DFT results

crystal  symmetry  system  theory  remark  result  expt.
Fe5Co6In  Immm  -  DFT-PBEsol  -  maximum distance from Fe to its first-shell neighbors 2.876 Å  -
Pb2CdSnTe4  P-1  -  DFT-PBEsol  doubtful  density of states N(E) averaged over approximately EF ± 0.4 eV 0.195 states/eV per atom  -
Sn₃Se₄  C2/m, no. 12  -  DFT-r2SCAN  -  volume per atom 28.0 Å3/atom  -
GdCu2  Imma  -  SevenNet-l3i5 (machine-learned potential)  -  volume per atom 18.4 Å3/atom  -
face-centered cubic iridium  -  +3% biaxial (110) strain at constant perpendicular cell length  rMS-RPBEl  -  density of states N(E) averaged over approximately EF ± 0.2 eV 0.973 states/eV per atom; mean carrier speed at the Fermi energy 7.419 10⁵ m/s; strain energy per atom 68.75 meV/atom; mean in-plane stress (negative in compression) 24.25 GPa  -
Ag₂InAsS₄  Aem2, no. 39  -  DFT-PBEsol  doubtful: the cells may differ in a second way, such as a distortion that only some of them made, so their differences needn't come from the stated change  calculated band gap Eg 1.32 eV  -
Lu₂Pt₅Si₂  P4/mmm, no. 123  -  DFT-r2SCAN  -  calculated band gap Eg 0.00 eV  -
Rb₂LiCrI₆  P-3m1, no. 164  -  DFT-PBEsol  -  largest local magnetic moment (spin contribution) 2.970 Bohr magnetons  -
Ni₂AuIn₂  P3m1, no. 156  -  DFT-r2SCAN  -  compression modulus 124 GPa  -
cubic antiperovskite Ca₃SnO  -  +1.5% (110) biaxial strain  DFT-PBEsol  -  volume per atom 22.4 Å3/atom  unstrained Ca3SnO (Pm-3m): volume 22.59 Å³/atom (diffraction)
Mn₆B₂Si  Immm, no. 71  -1.6% (100) biaxial strain  MACE-MPA-0 (machine-learned potential)  -  volume per atom 9.6 Å3/atom  -
Si2GeC3  Cm  Cm order with 50% unlike pairs  DFT-PBEsol  -  calculated band gap Eg 1.93 eV  -
Cu₂Al₃  I4/mmm, no. 139  -  DFT-r2SCAN  -  density of states N(E) averaged over approximately EF ± 0.2 eV 0.322 states/eV per atom  -
MnMo₅  Cmmm, no. 65  -  r²SCAN+rVV10  not the ground state  total magnetic moment per atom 0.42 μ_B/atom  -
CsMg₄SbP₂  P4/mmm, no. 123  -  DFT-HSE06  -  calculated band gap Eg 1.63 eV  -
CClN  Pmmn, no. 59  external pressure of 4.5 GPa  rVV10  -  calculated Eg^dir 5.317 eV  -
PuGe2  C2/c  +0.75% uniaxial strain along [001]  DFT-r2SCAN  -  density of states N(E) averaged over approximately EF ± 0.4 eV 1.004 states/eV per atom; largest local magnetic moment (spin contribution) 5.079 Bohr magnetons; strain energy per atom 0.260 meV/atom; uniaxial stress (+ tensile, − compressive) 0.475 GPa  -
Co₃Al₂  P4/mmm, no. 123  -  DFT (LDA)  -  density of states N(E) averaged over approximately EF ± 0.2 eV 0.755 states/eV per atom; electron spin polarization in an energy window around EF -32.86 %; largest local magnetic moment (spin contribution) 1.727 Bohr magnetons  -
LaAuTe₂  Pc, no. 7  -  DFT-HSE06  -  volume per atom 38.4 Å3/atom  -
BaSrHg2Sb2  P-3m1  at 2 GPa  DFT-r2SCAN  -  cell length a 5.143 Å; c 7.995 Å; density 7.884 g/cm^3; average nearest-neighbour interatomic distance 3.159 Å; smallest first-neighbour distance of mercury 3.010 Å; maximum distance from Hg to its first-shell neighbors 3.414 Å  -
LaAu₅  P6/mmm, no. 191  -  DFT-PBEsol  -  C33 197.0 GPa; C44 24.48 GPa; Poisson's ratio νH in the Hill approximation 0.378; longitudinal acoustic velocity (polycrystalline average) 3.429 km/s; transverse sound velocity vt of the polycrystalline aggregate 1.520 km/s; ΘD (elastic) 186.7 K  -
GeS₂ (germanium disulphide)  P4₂/nmc, no. 137  -  DFT (LDA)  -  GH 21.25 GPa; VRH Young's modulus 54.36 GPa; C11 161.7 GPa; C12 2.46 GPa; C13 19.84 GPa  GeS2 (amorphous): shear modulus 6.06 GPa (glass, listed for glass transition range), Young's modulus 20 GPa
ordered Mg₀.₂₅Zn₀.₇₅S₀.₇₅Te₀.₂₅  P3m1, no. 156  shear strain of +4.5% between the [0001] and [1-100] directions  DFT-PBEsol  -  reciprocal of the direction-averaged inverse hole effective mass 0.287 mₑ; strain energy per atom 2.469 meV/atom; shearing stress 0.721 GPa  -
Nb2WHfO8  Cmmm  -  DFT-r2SCAN  -  calculated band gap Eg 0.00 eV  -